Calculations on AlScY2O6 (#123) with GGA-PBEsol yield a computed smallest direct gap of 2.367 eV.

With GGA-PBEsol, we obtain for Zr3SrBa2O9 (#65) a volume of 14.5 Å³/atom.

Calculations on Ti4CN3 (#221) (pressure: 5 GPa) with r²SCAN (remark: without LO-TO splitting) yield a highest zone-center phonon of 633 cm-1.

With GGA-PBEsol, we obtain for MgCl2 (#136) (biaxially strained by +2% in the (001) plane) a hole mass (harmonic mean over directions) of 1.657 m_e.

Calculations on Cr2ZnO4 (#227) (biaxially strained by -2.4% in the (001) plane) with optB86b-vdW+U (remark: not the ground state) yield a largest spin moment on one atom of 2.924 μB.

Calculations on VHf2CN2 (#71) (+2.4% biaxial strain in (001), no Poisson relaxation) with PET-MAD-S 1.6 (machine-learned potential) yield an energy relative to the unstrained cell of 23.46 meV/atom and a mean in-plane stress, positive in tension of 13.63 GPa.

Calculations on PbSiGe2 (R3m) with GGA-PBE yield a volume of 27.9 Å³/atom.

Calculations on HfGeO4 (#123) with GGA-PBEsol yield a volume of 9.9 Å³/atom. Experimentally, HfGeO4 (I41/a) has a volume of 10.34 Å³/atom (diffraction).